compound, space group, functional, bulk elastic modulus [GPa], experimental value
Cr2O3 (chromium sesquioxide), "R-3c, rhombohedral", r2SCAN+U, 233, "bulk modulus = 231 GPa (powder, X-ray diffraction under hydrostatic compression)"
Au (gold), "P-3m1, trigonal", r2SCAN+rVV10, 118, "Au (fcc, Fm-3m): bulk modulus = 171 GPa (298 K, from elastic constants)"